DFT results

* NiMgBiRbO$_6$ in P312, No. 149: r²SCAN+rVV10 K$_0$ 58 GPa
* NaFeF4 in Fdd2: r²SCAN+U total magnetic moment per atom 0.0 μB per atom
* PdScAs in P$\bar{6}$2m, No. 189: r2SCAN E$_{hull}$ (compound itself excluded from the hull) 12 meV per atom, Fermi-level density of states 0.13 per eV per atom
* MnRbF$_4$ in R$\bar{3}$, No. 148: PBE cell volume per atom 18 Å^3/atom; vs expt.: MnRbF4 (P21/c): volume = 15.33 Å³/atom (293 K, diffraction)